First-principles data

When cubic USi3 [Pm-3m] is calculated with revTPSS, the mean atomic volume is 15.7 A^3/atom. Experiment gives it a volume of 16.36 Å³/atom (diffraction). When neighborite (NaMgF3) is calculated with r²SCAN, the cell parameter a is 5.483 Å, the b is 7.623 Å and the c is 5.319 Å. Measurements on it find a = 5.481, b = 7.634, c = 5.329 Å (50 K, diffraction, on the paper's own axes). We ran HSE06+D3 on cubic double perovskite Ba2ZnWO6 and found that its computed band gap is 4.59 eV. We ran AM05 on rutile-type RuO2 and found that its cell parameter a is 4.470 Å and its c is 3.086 Å. In experiments on RuO2 (P42/mnm), a = 4.51, c = 3.11 Å (tetragonal).